Computed values

Compound, Symmetry, Case, expt., Functional, Remark, Result
hexagonal cadmium telluride, -, -, CdTe (F-43m): hole mass = 0.72 mₑ (of the heavy hole), r²SCAN, -, hole mass (harmonic mean over directions) 0.251 m_e
Mg3Sb2, P-3m1, -0.5% uniaxial strain along [11-20], -, WC, doubtful: the gap is so narrow that the bands may be crossed or inverted, calculated smallest direct gap 1.120 eV
TiVCN, P3m1, -, -, MACE-MPA-0 (machine-learned potential), -, bulk modulus 275 GPa
anatase titanium dioxide, "I41/amd, No. 141", -, "TiO2 (phase not stated): Poisson's ratio = 0.27, transverse speed of sound = 5.13 km/s (298 K); TiO2 (rutile, P42/mnm): longitudinal speed of sound = 9.26 km/s (polycrystal, Hill average from single-crystal data); TiO2 (tetragonal): Debye temperature = 760 K (single crystal)", GGA-PBEsol, -, elastic constant C33 192.1 GPa; elastic constant C44 45.28 GPa; Poisson's ratio (Hill average) 0.364; longitudinal speed of sound in a polycrystal 8.274 km/s; transverse speed of sound in a polycrystal 3.830 km/s; elastic Debye temperature 571.5 K